How well do first-principles methods describe Cr3Si-type Nb3Si?

Lattice constant a. Calculations give 5.096 Å with DFT (r2SCAN), 5.059 Å with DFT (PBEsol) and 5.11 Å with DFT (PBE). Experiment gives 5.12 Å (A15, metastable, made by explosive compression) and 5.091 Å (A15).

Band gap. Calculations give 0.00 eV with MN15-L, 0.00 eV with rev-vdW-DF2, 0.00 eV with optB88-vdW, 0.00 eV with rSCAN, 0.00 eV with hybrid DFT (HSE06), 0.00 eV with MS-PBEl, 0.00 eV with DFT (PBE), 0.00 eV with LDA+SOC, 0.00 eV with DFT (PBEsol), 0.00 eV with HSE12s, 0.00 eV with DFT (LDA), 0.00 eV with PW91, 0.00 eV with OFR2 and 0.00 eV with DFT (r2SCAN). Experiment gives 0 eV (a metal, no gap).

Superconducting temperature. Calculations give 26 K with r2SCAN, by Allen and Dynes formula, 25 K with DFT (r2SCAN), 22.5 K with isotropic Eliashberg theory in PBEsol, 22.4 K with anisotropic Eliashberg theory in PBEsol, 25.1 K with isotropic Eliashberg theory in r2SCAN and 23 K with r2SCAN, by McMillan's formula. In the lab it is 19 K (A15, highest reported, composition may deviate from 3:1) and 18 K (on a sample that was 50–70% A15 phase).

Debye temperature. Calculations give 432.4 K with SevenNet-l3i5 (machine-learned potential), 447.4 K with DFT (PBEsol), 414 K with DFT (r2SCAN), 420.3 K with PW91, 412.8 K with DFT (PBE) and 361.8 K with PET-OMat-S (machine-learned potential). Experiment gives 310 K (A15).